{"formula": "tin disulfide (SnS2)", "sg": "I-42d", "case": "(110) face, 10.9 Å film", "xc": "rVV10", "valence band maximum below the vacuum level [eV]": 6.64, "expt.": "SnS2 (P-3m1): ionisation energy = 6.44 eV (single crystal, 300 K, slight surface contamination, possible band bending, XPS)"}
{"formula": "BiSb3Te6", "sg": "Pm", "xc": "PBEsol+D3", "remark": "doubtful: so small a gap may close between the k-points", "calculated bandgap [eV]": 0.02, "expt.": "BiSb3Te6 (alloy, R-3m): band gap = 0.17 eV (FTIR absorption edge)"}
{"formula": "SnPbSeTe", "sg": "R3m", "case": "Bi dopant on a Pb site, 25% Bi", "xc": "DFT (PBEsol)", "calculated highest occupied to lowest unoccupied eigenvalue gap [eV]": 0.000}
{"formula": "hawleyite (cadmium sulfide)", "xc": "MACE-MPA-0 (machine-learned potential)", "average volume per atom [A^3/atom]": 26.3, "expt.": "volume = 24.81 Å³/atom (diffraction)"}
{"formula": "InAlS3", "sg": "R3c", "xc": "DFT (PBE)", "hole effective mass mh* harmonically averaged over directions [mₑ]": 0.688}
{"formula": "ZnCuS2(11-20) surface", "sg": "P3m1", "case": "3.7 Å film", "xc": "DFT (PBEsol)", "WF [eV]": 5.83}
{"formula": "SnMgGe4O6", "case": "nanosheet", "xc": "r2SCAN meta-GGA", "remark": "doubtful", "electron affinity χ [eV]": 2.77}
{"formula": "β-tin nitride(0001) surface", "sg": "P63/m", "case": "3.5 Å film", "xc": "PET-OMAD-S+D3(BJ) (machine-learned potential)", "specific surface energy [J/m^2]": 1.14}
{"formula": "SnZrSe4", "sg": "Imma", "xc": "DFT (PBE)", "unit cell dimension a [angstrom]": 7.613, "unit cell dimension b [angstrom]": 7.799, "unit-cell parameter c [angstrom]": 11.21}
{"formula": "hexagonal germanium dioxide", "xc": "optB88-vdW", "average volume per atom [A^3/atom]": 13.6, "expt.": "volume = 13.53 Å³/atom (diffraction)"}
{"formula": "Sr5Si3", "sg": "I4/mcm", "case": "neutral Si-site vacancy (9-fold site), 32-atom cell, Si-rich", "xc": "PET-MAD-S 1.6 (machine-learned potential)", "formation energy E_f [eV]": 1.80}
{"formula": "Cr2In", "sg": "I4/mmm", "xc": "DFT (PBEsol)", "E_f [eV/atom]": 0.27}
{"formula": "SnHf2GeO8", "sg": "Immm", "xc": "DFT (PBE)", "average volume per atom [A^3/atom]": 12.0}
{"formula": "VNbSnS6", "sg": "Cm", "case": "nanosheet, 1 layer", "xc": "DFT-LDA", "magnetic moment per atom [μ_B/atom]": 0.06}
{"formula": "C40 tungsten disilicide", "case": "Nb dopant on a W site, 1 in 9", "xc": "r2SCAN meta-GGA", "ΔE_sub [eV]": -0.96}
{"formula": "titanium monoselenide (TiSe)", "sg": "Pnma", "case": "neutral Se self-interstitial, 32-atom cell", "xc": "r2SCAN meta-GGA", "D(E) averaged from about 0.4 eV below to about 0.4 eV above EF [states/eV per atom]": 0.595}
{"formula": "ordered Sn0.5Ge0.5O2", "sg": "Cmmm", "case": "neutral Ge-site vacancy, 24-atom cell, from the pure elements", "xc": "DFT (PBEsol)", "formation energy E_f [eV]": 11.65}
{"formula": "anti-CdI2-type dititanium oxide(11-20) surface", "case": "4.4 Å film", "xc": "DFT (PBEsol)", "WF [eV]": 3.31}
{"formula": "rock-salt AgCl", "sg": "Fm-3m", "case": "(001) surface, 21.8 Å film", "xc": "PBE0@PBE", "calculated bandgap [eV]": 3.19, "expt.": "bulk AgCl (rock-salt, Fm-3m): band gap = 3.3 eV (indirect)"}
{"formula": "Ag2CuSn", "sg": "Pmm2", "case": "Au substituting for Cu, 12.5% Au", "xc": "PBE+D3", "D(E) averaged from about 0.4 eV below to about 0.4 eV above EF [states/eV per atom]": 0.265}
{"formula": "Bi3SbTe6", "sg": "Pm", "xc": "DFT-LDA", "remark": "doubtful: it includes the strain energy of another functional's geometry", "E_f [eV/atom]": -0.16}
{"formula": "face-centered cubic copper", "case": "Ag on a lattice site, 12.5% Ag", "xc": "DFT (PBE)", "remark": "doubtful: the k-mesh, or the interpolation on it, may be too coarse", "D(E) averaged from about 0.4 eV below to about 0.4 eV above EF [states/eV per atom]": 0.324}
{"formula": "ordered Hf0.5Ti0.5O2(100) surface", "sg": "C2/m", "case": "12.2 Å film", "xc": "DFT (PBE)", "specific surface energy [J/m^2]": 1.43}
{"formula": "niobium nitride (NbN)", "case": "(11-20)-oriented slab, about 9 Å thick, with Ga for the outermost Nb", "xc": "DFT-LDA", "WF [eV]": 4.91}
{"formula": "AlBSb2", "sg": "R3m", "xc": "DFT (PBE)", "D(E) averaged from about 0.4 eV below to about 0.4 eV above EF [states/eV per atom]": 0.069}
{"formula": "Ru2YSi2", "sg": "I4/mmm", "xc": "DFT (PBEsol)", "D(E) averaged from about 0.2 eV below to about 0.2 eV above EF [states/eV per atom]": 0.506}
{"formula": "PtSSe", "sg": "P-3m1", "case": "nanosheet, 4 layers", "xc": "PBE+D3(BJ)", "remark": "doubtful: the gap is so narrow that the bands may be crossed or inverted", "calculated bandgap [eV]": 0.04}
{"formula": "ordered W0.75Mo0.25O2", "sg": "Imm2", "xc": "PBE+D3(BJ)", "E_f [eV/atom]": -1.90}
{"formula": "CdTeMoO6", "sg": "P-421m", "case": "sheet, 1 layer", "xc": "HSE06@PBE", "calculated bandgap [eV]": 4.65, "expt.": "bulk CdTeMoO6 (tetragonal, P-421m): band gap = 3.59 eV"}
{"formula": "CdZnO2", "case": "(11-20) film, about 8 Å thick (on the ordered crystal's own axes), with Mg for the outermost Cd", "xc": "HSE06@PBE", "calculated bandgap [eV]": 2.66}
{"formula": "vanadium(III) oxychloride (VOCl)", "sg": "Pmmn", "xc": "rev-vdW-DF2", "magnetic moment per atom [μ_B/atom]": 0.67}
{"formula": "GeSb2Se2Te2", "sg": "R3m", "case": "nanosheet, 1 layer", "xc": "HSE06 hybrid DFT", "remark": "doubtful", "electron affinity χ [eV]": 4.64}